- CsTmS2 [R-3m, #166], +2% (0001) biaxial strain: SevenNet-l3i5 (machine-learned potential) volume 29 Å³/atom
- Co4Ni3Cu [P2/m, #10], [010] axis strained uniaxially by +1%: EAM (force field) volume 11 Å³/atom
- Ca2AuCu4As3 [P-4m2, #115], +2.4% (001) biaxial strain: DFT-r2SCAN volume 18 Å³/atom
- GaBN2 [P-4m2]: DFT-PBEsol volume 8 Å³/atom
- gamma′-trinickel aluminide [Pm-3m, #221]: vdW-DF2 volume 12 Å³/atom
- Sc2GeTe [P3m1, #156]: OFR2 volume 23 Å³/atom
- C14H14N4O6 [P-1, #2]: PET-OMat-S+D3(BJ) (machine-learned potential) volume 9 Å³/atom [lab value: volume 9.58 Å³/atom (150 K, diffraction)]
- NaLiRaSnSe4 [I-4], -0.8% biaxial strain in the (001) plane: DFT-HSE06 volume 29 Å³/atom
- sodium titanium disulfide (NaTiS2) [P-3m1, #164]: PET-MAD-S 1.6 (machine-learned potential) volume 18 Å³/atom [lab value: NaTiS2 (R-3m): volume 17.87 Å³/atom (diffraction)]
- Lu6In2N [Fm-3m, #225]: DFT-r2SCAN volume 23 Å³/atom
- Fe7Pb7F34 [C2/m, #12]: MACE-MPA-0 (machine-learned potential) (remark: not the ground state) volume 15 Å³/atom [lab value: volume 14.24 Å³/atom (diffraction)]
- Fe4RhGa5 [P4/mmm, #123]: DFT (LDA) volume 12 Å³/atom